First-principles data

Formula & Space group & Case & expt. & Functional & Remark & Highest optical phonon frequency at Γ [cm^-1] \\
\hline
α-BeCl$_{2}$ & - & +2% biaxial (100) strain at constant perpendicular cell length & - & MACE-MPA-0+D3(BJ) (machine-learned potential) & without LO-TO splitting & 664 \\
CsCl-type YRh & - & - & - & PET-MAD-S 1.6 (machine-learned potential) & without LO-TO splitting & 151 \\
LaLuAl$_{2}$O$_{6}$ & I-42m & - & - & PBE & without LO-TO splitting & 736 \\
2H-SiGe & - & (10-10) biaxial strain, ε = +2.4% & Si0.5Ge0.5 (diamond-type random alloy, Fd-3m): highest zone-centre phonon 490 cm⁻¹ (film, 300 K, Raman scattering) & PW91 & without LO-TO splitting & 387 \\
B1 YSe & - & (001) biaxial strain, ε = -3% & - & PBE & without LO-TO splitting & 238 \\
Al$_{2}$AsP & P-4m2 & uniaxial strain ε = -0.5% along [110] & - & PBE & without LO-TO splitting & 404 \\
WSeTe & - & sheet & - & PBE & without LO-TO splitting & 273 \\
Mn$_{6}$IrPt & P-6m2 & - & - & PET-OMat-S (machine-learned potential) & without LO-TO splitting & 261 \\
Ta$_{2}$MoCo$_{9}$ & R3m & - & - & MACE-MPA-0 (machine-learned potential) & without LO-TO splitting & 271 \\
CsCl-type RbI & - & - & RbI (Fm-3m): highest zone-centre phonon 76 cm⁻¹ (film, far-infrared transmission) & RPBE & without LO-TO splitting & 37 \\
alpha-CsCl & Pm-3m & - & CsCl (Pm-3m): highest zone-centre phonon 101 cm⁻¹ (film, far-infrared transmission) & PBEsol & without LO-TO splitting & 93 \\
CdIn$_{2}$Se$_{4}$ & P-42m & uniaxial strain ε = -3.6% along [100] & - & PBEsol & without LO-TO splitting & 213 \\